formula, symmetry, case, measured, theory, remark, result
FrScS2, "P6_3/mmc, no. 194", -, -, DFT (PBEsol), -, heat of formation -1.71 eV atom⁻¹
Ag2ZnSiO4, "Pc, no. 7", uniaxially strained by -0.5% along [001], -, HSE06 hybrid DFT, -, lowest ω_opt(Γ) (< 0 if imaginary) 45.97 1/cm
AuPd2Zn, "P4/mmm, no. 123", -, -, PET-OMAD-S (machine-learned potential), -, bulk modulus K 167 GPa
CaWO4, "I4_1/a, no. 88", -, highest zone-centre phonon 911 cm⁻¹ (room-temperature Raman scattering), r2SCAN meta-GGA, without LO-TO splitting, top zone-centre optical mode 925 1/cm
GaAl2N3, I4/mmm, at 10 GPa, -, r2SCAN meta-GGA, doubtful, κL along the c axis at 300 K 30.07 W/(m K)
3C-SiC, F-43m, "+1% biaxial strain in the (111) plane, other dimensions held", "unstrained SiC (3C (zinc blende), F-43m): highest zone-centre phonon 797.5 cm⁻¹ (292 K, FTIR reflectance)", MACE-MPA-0 (machine-learned potential), without LO-TO splitting, top zone-centre optical mode 735 1/cm
Cs2WBr6, "Fm-3m, no. 225", -, -, r2SCAN meta-GGA, "doubtful: a missing or small moment may come from starting with too little spin, or none", average DOS within approximately ±0.2 eV of the Fermi level 1.374 states/eV per atom
CaAg2Cu4, "I4/mmm, no. 139", -, -, DFT (PBEsol), -, average volume per atom 15.7 A^3/atom
NbMo3S4Se2Te2, "P3m1, no. 156", -, -, r2SCAN+D3(BJ), -, average DOS within approximately ±0.4 eV of the Fermi level 0.342 states/eV per atom; G_Hill 30.98 GPa; isotropic Young's modulus in the Voigt–Reuss–Hill (VRH) scheme 77.54 GPa; C11 164.9 GPa; C12 62.68 GPa; C13 10.75 GPa
In3Ga4SbAs6, "Cm, no. 8", -, -, r2SCAN meta-GGA, without LO-TO splitting, top zone-centre optical mode 253 1/cm
In3AlNP3, "Cm, no. 8", -, -, HSE06 hybrid DFT, -, heat of formation -0.22 eV atom⁻¹
BaAuO2, "P6_3/mmc, no. 194", "[0001], [11-20] shear strain component = +1.12%", -, DFT-LDA, -, calculated band gap 0.00 eV
ordered Sc0.6In0.2Ga0.2N, "Imm2, no. 44", -, -, r2SCAN meta-GGA, -, average volume per atom 11.3 A^3/atom
Mg3Cd3HfO8, "C2/m, no. 12", -, -, DFT (PBEsol), -, electron band mass 0.25 m_e
Al7N2P5, "R3m, no. 160", -, -, SevenNet-l3i5 (machine-learned potential), -, C44 42.12 GPa; Poisson's ratio νH in the Hill approximation 0.326; HV (empirical estimate) 5.570 GPa; longitudinal sound velocity vl (polycrystalline) 7.535 km s⁻¹; vt (polycrystal) 3.831 km s⁻¹; Debye temperature (elastic) 491.9 K
antiperovskite Rb3AuO, Pm-3m, -, a = 5.501 Å (diffraction), r2SCAN meta-GGA, -, density 4.644 g cm⁻³; avg. NN distance rNN 2.987 Å; length of lattice vector a 5.516 Å; average nearest-neighbor distance at the 2-coordinate Rb site 2.758 Å